## orthorhombic TiNb2 in Cmcm, +2% biaxial strain parallel to (100)
r2SCAN results
volume: 17.9 Å³/atom

## tetragonal TaV7 in I4/mmm
r2SCAN results
volume: 13.9 Å³/atom

## cubic Ba6SnO8 in Fm-3m
r2SCAN results
volume: 20.9 Å³/atom

## SnO2 in I4/m
PET-MAD-S 1.6 (machine-learned potential) results
volume: 15.2 Å³/atom
measured: SnO2 (P42/mnm): volume 11.92 Å³/atom (diffraction)

## RbIBr2 in R-3m
LDA results
volume: 48.9 Å³/atom

## tetragonal KV2S2O in P4/mmm, +0.8% biaxial strain parallel to (001)
PBEsol results
volume: 17.4 Å³/atom

## tetragonal Rb4NaAgLi2Te4 in I-42m
HSE06 results
volume: 34.1 Å³/atom

## Sn4CdSe2Te3 in R3m
GAM results
remark: doubtful: it relaxed to a cell whose proportions differ from the given one's by over 8%
volume: 37.2 Å³/atom